DFT results

[DFT (PBEsol)] ZnHgS₂ in P6₃mc, no. 186: formation energy = -0.5 eV/atom
[DFT (PBEsol)] InGa₂AsSb₂ in I4̄m2, no. 119: a-axis lattice constant = 5.506 Å, cell parameter along the c axis = 9.052 Å, theoretical density = 6.930 g/cm^3, average nearest-neighbor distance ⟨dNN⟩ = 2.852 Å, shortest Sb–X distance (X in the first shell) = 2.851 Å, longest Sb bond length in the first coordination shell = 3.044 Å
[PBE+SOC] SnGe5Te3Se3, sheet (remark: doubtful): conduction band minimum below the vacuum level = 3.6 eV
[r2SCAN meta-GGA] löllingite (iron diarsenide): V/N = 15 A^3/atom [measured: volume 15.23 Å³/atom (diffraction)]
[PET-MAD-S 1.6 (machine-learned potential)] rutile-type zirconia: V/N = 13 A^3/atom [measured: ZrO2 (P21/c): volume 11.88 Å³/atom (diffraction)]
[r2SCAN meta-GGA] SnSi₂C₃ in Cm, no. 8, -0.75% biaxial strain in the (001) plane: average electron effective mass = 0.31 mₑ
[DFT (PBEsol)] Zn₈S₇Se in P3m1, no. 156: a-axis lattice constant = 3.812 Å, cell parameter along the c axis = 24.94 Å, theoretical density = 4.372 g/cm^3, average nearest-neighbor distance ⟨dNN⟩ = 2.326 Å, shortest Se–X distance (X in the first shell) = 2.392 Å, longest Se bond length in the first coordination shell = 2.437 Å
[HSE06@PBE] HfPb₂GeN₄ in Cm, no. 8, +3% uniaxial strain along [100]: calculated minimum direct energy gap = 3.106 eV
[PBE+D3(BJ)] InGa3Se2S2 in P3m1, at 1.5 GPa: V/N = 23 A^3/atom
[DFT-LDA] Sn₅SbAs₆ in Cm, no. 8: formation energy = 0.0 eV/atom
[DFT (PBE)] LiZr2NiIn in Cmmm: longest Zr bond length in the first coordination shell = 3.515 Å
[HSE06@PBE] LiK₅S₆ in Amm2, no. 38: calculated band-gap energy = 2.4 eV
[DFT (PBEsol)] Hg₂CdTe₃ in Imm2, no. 44, -1% biaxial strain in the (010) plane: V/N = 34 A^3/atom
[DFT (PBE)] yttrium niobate (YNbO₄) in Cmmm, no. 65, at 5 GPa: average electron effective mass = 0.86 mₑ
[DFT (PBEsol)] Zr₂SrBaO₆ in Pmm2, no. 25, -1.5% uniaxial strain along [010], other dimensions held: average electron effective mass = 0.77 mₑ
[DFT (PBEsol)] Nb₃Ta₄C₇ in R3m, no. 160: a-axis lattice constant = 3.144 Å, cell parameter along the c axis = 53.90 Å, theoretical density = 11.73 g/cm^3, average nearest-neighbor distance ⟨dNN⟩ = 2.218 Å, shortest Ta–X distance (X in the first shell) = 2.212 Å, longest Ta bond length in the first coordination shell = 2.225 Å